Simulation summary

α-AgSbS2 in C2/c, started as C2/c by PET-OMat-S (machine-learned potential) => cell volume per atom 24.5 Å³ per atom [experiment: volume 23.17 Å³/atom (diffraction)]
In<sub>5</sub>Ga<sub>2</sub>As<sub>7</sub> in R3m by DFT (r2SCAN) => cell volume per atom 26.9 Å³ per atom
NiSeS in P2<sub>1</sub>3 by DFT (r2SCAN) => cell volume per atom 16.0 Å³ per atom
ordered Al<sub>0.25</sub>In<sub>0.75</sub>Br<sub>3</sub> in C2, +2.4% biaxial strain in the (100) plane by rev-vdW-DF2 => cell volume per atom 31.5 Å³ per atom
ordered ZnTe<sub>0.25</sub>S<sub>0.25</sub>Se<sub>0.5</sub> in Cm, +1.2% uniaxial strain along [010] by DFT-PBEsol => cell volume per atom 22.9 Å³ per atom
Sc<sub>3</sub>HfCd<sub>4</sub> in P4/mmm by BLYP => cell volume per atom 22.8 Å³ per atom
Hf3NbAl12 in Im-3m by DFT-PBEsol => cell volume per atom 16.5 Å³ per atom
MoSe<sub>2</sub> in Pa-3 by DFT-PBEsol => cell volume per atom 19.8 Å³ per atom
Ca<sub>6</sub>Cr<sub>2</sub>O in Fm-3m by hybrid DFT (HSE06) (remark: not the ground state) => cell volume per atom 29.0 Å³ per atom
Ba<sub>4</sub>BiO<sub>6</sub> in R-3c, -2.4% biaxial strain in the (10-10) plane by MACE-MPA-0 (machine-learned potential) => cell volume per atom 19.3 Å³ per atom
NpPt in Cmcm, +2% biaxial strain in the (001) plane by PET-OMat-S (machine-learned potential) => cell volume per atom 22.8 Å³ per atom
GaGeS<sub>3</sub> in P-31m by rev-vdW-DF2 => cell volume per atom 20.8 Å³ per atom
B<sub>6</sub>PBi<sub>3</sub>Sb<sub>2</sub> in P3m1 by DFT-PBEsol => cell volume per atom 18.0 Å³ per atom
LiSr<sub>2</sub>AgO<sub>4</sub> in P4/mmm by DFT (r2SCAN) => cell volume per atom 13.9 Å³ per atom
hexagonal Gd2O3 in P-3m1 by PET-OMat-S (machine-learned potential) => cell volume per atom 14.5 Å³ per atom [experiment: Gd2O3 (Ia-3): volume 15.70 Å³/atom (diffraction)]
Co<sub>2</sub>PtNi<sub>3</sub> in P3m1, -2.4% biaxial strain in the (0001) plane by DFT-PBEsol => cell volume per atom 11.1 Å³ per atom
Pb<sub>2</sub>Zn<sub>5</sub>S<sub>5</sub>Se<sub>2</sub> in R3m by DFT-PBEsol => cell volume per atom 23.6 Å³ per atom
NbMo<sub>3</sub>CN<sub>3</sub> in P3m1 by SevenNet-0 (machine-learned potential) => cell volume per atom 10.7 Å³ per atom
K<sub>2</sub>InYI<sub>6</sub> in R3 by PET-OMAD-S (machine-learned potential) => cell volume per atom 44.6 Å³ per atom
ordered In<sub>0.625</sub>Ga<sub>0.375</sub>Te in Pm, +1.5% biaxial strain in the (001) plane by DFT (LDA) => cell volume per atom 28.0 Å³ per atom
C<sub>6</sub>H<sub>4</sub>BrNO<sub>3</sub> in P2<sub>1</sub>/c, at 2 GPa by r²SCAN+D3(BJ) => cell volume per atom 10.5 Å³ per atom [experiment: C6H4BrNO3 (P21/c) at ambient pressure: volume 12.58 Å³/atom (293 K, diffraction)]
Ba<sub>4</sub>O<sub>3</sub> in R-3m, at 4 GPa by DFT (r2SCAN) => cell volume per atom 24.2 Å³ per atom
ε-Co<sub>3</sub>N, -0.8% biaxial strain in the (10-10) plane by DFT-PBEsol => cell volume per atom 9.2 Å³ per atom
Rh<sub>5</sub>Ag<sub>3</sub> in Pmm2 by DFT (r2SCAN) => cell volume per atom 15.0 Å³ per atom